Measurements on Ba2Mg3Al (P63/mmc) find a volume of 29.41 Å³/atom (293 K, diffraction). We ran DFT-PBEsol on Ba2Mg3Al (R-3m, rhombohedral) and found that its atomic volume is 30 Å^3/atom.
We ran SevenNet-0 (machine-learned potential) on In3GaAs3Sb (Cm, monoclinic) and found that its atomic volume is 30 Å^3/atom.
In the lab, unstrained PdSe2 (Pbca) shows a volume of 21.20 Å³/atom (diffraction). When PdSe2 (P21/c, monoclinic) ((001) in-plane biaxial strain of +1%) is calculated with r2SCAN+rVV10, the atomic volume is 22 Å^3/atom.
We ran AM05 on CsRbLi2Se2 (P4mm, tetragonal) and found that its atomic volume is 28 Å^3/atom.
We ran DFT-PBEsol on SrTiSi2O7 (Cmcm, orthorhombic) and found that its atomic volume is 12 Å^3/atom.
We ran DFT-PBEsol on AlZrZn2 (P4/mmm, tetragonal) and found that its atomic volume is 16 Å^3/atom.
When AgAuSn8 (C222, orthorhombic) ((100) in-plane biaxial strain of -1%) is calculated with BEEF-vdW (remark: doubtful: it relaxed to a cell whose proportions differ from the given one's by over 8%), the atomic volume is 27 Å^3/atom.
When Ca6Se3S2 (C2/m) is calculated with DFT (r2SCAN), the atomic volume is 27 Å^3/atom.
When GaAl2NP2 (P3m1, trigonal) ((0001) in-plane biaxial strain of +0.5%) is calculated with DFT (r2SCAN), the atomic volume is 17 Å^3/atom.
In experiments on unstrained Au3Cu (Pm-3m), the volume is 17.07 Å³/atom (diffraction). When Au3Cu (I4/mmm, tetragonal) ((100) in-plane biaxial strain of +1.2%) is calculated with PET-OMAD-S (machine-learned potential), the atomic volume is 16 Å^3/atom.
We ran optB88-vdW on CaS3 (P-421m, tetragonal) and found that its atomic volume is 20 Å^3/atom.
In experiments on unstrained InTe (Fm-3m), the volume is 29.22 Å³/atom (diffraction). When NaCl-type InTe ((111) in-plane biaxial strain of -1.2%) is calculated with hybrid DFT (HSE06), the atomic volume is 30 Å^3/atom.